crystal	symmetry	system	method	remark	result	observed
V2TiWS8	Pmm2	-	r2SCAN+D3(BJ)	-	lattice constant a 3.200 Å; lattice constant b 12.05 Å; lattice constant c 5.573 Å; density 4.561 g/cm³; mean distance to the nearest neighbour 2.369 Å	-
Ti6Ga2C	P4/mmm	-	r²SCAN	-	lattice constant a 4.128 Å; lattice constant c 7.973 Å; density 5.360 g/cm³; mean distance to the nearest neighbour 2.412 Å	-
tetragonal TiIrCoGe	I-4m2	-	r²SCAN	-	lattice constant a 3.873 Å; lattice constant c 7.090 Å; density 11.61 g/cm³; mean distance to the nearest neighbour 2.625 Å	-
NiAs-type BaO	P63/mmc	-	r²SCAN	-	lattice constant a 3.787 Å; lattice constant c 6.617 Å; density 6.197 g/cm³; mean distance to the nearest neighbour 2.742 Å	BaO (halite type, Fm-3m): density = 6.02 g/cm³
orthorhombic PbCd4Se5	Imm2	-	r²SCAN	-	lattice constant a 4.370 Å; lattice constant b 22.67 Å; lattice constant c 6.207 Å; density 5.679 g/cm³; mean distance to the nearest neighbour 2.682 Å	-
cubic cadmium monoxide	F-43m	under 6 GPa pressure	r²SCAN	-	lattice constant a 5.010 Å; density 6.781 g/cm³; mean distance to the nearest neighbour 2.170 Å; shortest distance from Cd to its first shell of neighbours 2.170 Å; longest distance from Cd to its first shell of neighbours 2.170 Å; change in volume -4.851 %	CdO (Fm-3m) at ambient pressure: density = 8.15 g/cm³ (293 K, crystalline)
tetragonal Ag2GaBO4	I-4	-	r²SCAN	-	lattice constant a 4.894 Å; lattice constant c 7.507 Å; density 6.654 g/cm³; mean distance to the nearest neighbour 1.758 Å; mean distance from Ag to its 4 nearest neighbours 2.395 Å	-
WAs2	C2/m	+1.2% biaxial strain in the (010) plane	r²SCAN	-	lattice constant a 9.181 Å; lattice constant b 3.321 Å; lattice constant c 7.807 Å; density 10.69 g/cm³; mean distance to the nearest neighbour 2.558 Å; shortest distance from As to its first shell of neighbours 2.462 Å	WAs2 (C2/m): a = 9.085, b = 3.318, c = 7.69 Å (powder, X-ray diffraction, on the paper's own axes)
VSn2S3Se3	R3	-	r2SCAN+D3(BJ)	-	lattice constant a 6.409 Å; lattice constant c 17.51 Å; density 4.971 g/cm³; mean distance to the nearest neighbour 2.473 Å; shortest distance from Se to its first shell of neighbours 2.637 Å; longest distance from Se to its first shell of neighbours 2.649 Å	-
RuAlCl6	R-3m	-2% uniaxial strain along [0001]	r2SCAN+rVV10	not the ground state	lattice constant a 11.95 Å; lattice constant c 5.792 Å; density 2.368 g/cm³; mean distance to the nearest neighbour 2.326 Å; shortest distance from Cl to its first shell of neighbours 2.322 Å; longest distance from Cl to its first shell of neighbours 2.354 Å	-
tetragonal BeZnS2	P-4m2	-	GGA-PBEsol	-	lattice constant a 3.584 Å; lattice constant c 5.151 Å; density 3.475 g/cm³; mean distance to the nearest neighbour 2.168 Å; shortest distance from Zn to its first shell of neighbours 2.294 Å; longest distance from Zn to its first shell of neighbours 2.294 Å	-
trigonal germanium(II) sulfide	P3m1	+2% biaxial strain parallel to (0001)	r2SCAN+rVV10	-	lattice constant a 3.535 Å; lattice constant c 4.430 Å; density 3.626 g/cm³; mean distance to the nearest neighbour 2.435 Å; shortest distance from Ge to its first shell of neighbours 2.435 Å; longest distance from Ge to its first shell of neighbours 2.435 Å	unstrained GeS (amorphous): density = 3.31 g/cm³
orthorhombic BaAl2S2Se2	Cccm	-	HSE	-	lattice constant a 6.086 Å; lattice constant b 11.31 Å; lattice constant c 11.24 Å; density 3.548 g/cm³; mean distance to the nearest neighbour 2.449 Å; mean distance from Ba to its 8 nearest neighbours 3.352 Å	-
monoclinic TiMoGeSi3	C2	-	r²SCAN	-	lattice constant a 4.722 Å; lattice constant b 8.387 Å; lattice constant c 4.880 Å; density 5.895 g/cm³; mean distance to the nearest neighbour 2.520 Å; β of the conventional cell 118.8 °	-
tetragonal stannic selenide	I-42d	-3% [110] uniaxial strain	HSE	-	lattice constant a 6.124 Å; lattice constant c 10.54 Å; density 4.649 g/cm³; mean distance to the nearest neighbour 2.541 Å; shortest distance from Se to its first shell of neighbours 2.541 Å; longest distance from Se to its first shell of neighbours 2.541 Å	unstrained SnSe2 (trigonal, P-3m1): density = 6.01 g/cm³
tetragonal Li2Mg2SbBi	P4mm	-	HSE	-	lattice constant a 4.526 Å; lattice constant c 7.218 Å; density 4.416 g/cm³; mean distance to the nearest neighbour 2.846 Å	-
monoclinic ordered Cd0.6Zn0.4Se0.6Te0.4	Cm	-	r²SCAN	-	lattice constant a 22.55 Å; lattice constant b 4.316 Å; lattice constant c 6.097 Å; density 5.573 g/cm³; mean distance to the nearest neighbour 2.573 Å; β of the conventional cell 105.4 °	-
PtNO2F6	Cmmm	at 1.5 GPa	r2SCAN+D3(BJ)	-	lattice constant a 6.429 Å; lattice constant b 6.816 Å; lattice constant c 5.486 Å; density 4.905 g/cm³; mean distance to the nearest neighbour 1.658 Å	-
BaIn2	Imma	+0.75% biaxial strain in the (001) plane	r²SCAN	-	lattice constant a 5.316 Å; lattice constant b 8.675 Å; lattice constant c 8.560 Å; density 6.174 g/cm³; mean distance to the nearest neighbour 3.187 Å; shortest distance from Ba to its first shell of neighbours 3.563 Å	-
Mg2V2O7	P-1	-	r²SCAN	-	lattice constant a 4.930 Å; lattice constant b 5.407 Å; lattice constant c 10.59 Å; density 3.285 g/cm³; mean distance to the nearest neighbour 1.757 Å; shortest distance from Mg to its first shell of neighbours 1.985 Å	a = 4.928, b = 5.416, c = 10.67 Å (powder X-ray diffraction, on the paper's own axes), density = 3.1 g/cm³ (triclinic)
SrHOI	P63mc	at 1.5 GPa	r²SCAN	-	lattice constant a 4.222 Å; lattice constant c 11.34 Å; density 4.393 g/cm³; mean distance to the nearest neighbour 1.871 Å	-
monoclinic HfPtS4	C2/m	-	r2SCAN+D3(BJ)	-	lattice constant a 6.199 Å; lattice constant b 3.581 Å; lattice constant c 11.11 Å; density 6.756 g/cm³; mean distance to the nearest neighbour 2.462 Å; mean distance from Hf to its 6 nearest neighbours 2.529 Å	-
CTe2	Pa-3	at 1.5 GPa	r2SCAN+D3(BJ)	-	lattice constant a 7.232 Å; density 4.693 g/cm³; mean distance to the nearest neighbour 1.902 Å; shortest distance from Te to its first shell of neighbours 1.902 Å; longest distance from Te to its first shell of neighbours 1.902 Å; change in volume -12.56 %	-
rhombohedral LuCuO2	R-3m	-	HSE	-	lattice constant a 3.445 Å; lattice constant c 17.13 Å; density 7.652 g/cm³; mean distance to the nearest neighbour 1.928 Å; shortest distance from Cu to its first shell of neighbours 1.824 Å; longest distance from Cu to its first shell of neighbours 1.824 Å	-